MnNiF4 (space group Cmmm) | PBEsol | total magnetic moment per atom: 0.50 μB per atom
MoSSe (space group P-6m2), -1.6% uniaxial strain along [1-100] | LDA (remark: without LO-TO splitting) | highest-frequency Γ mode without LO–TO splitting: 467 cm-1; vs lab value: MoSSe (Janus 2H-type monolayer, P3m1): highest zone-centre phonon 444 cm⁻¹ (monolayer, 10 K, Raman)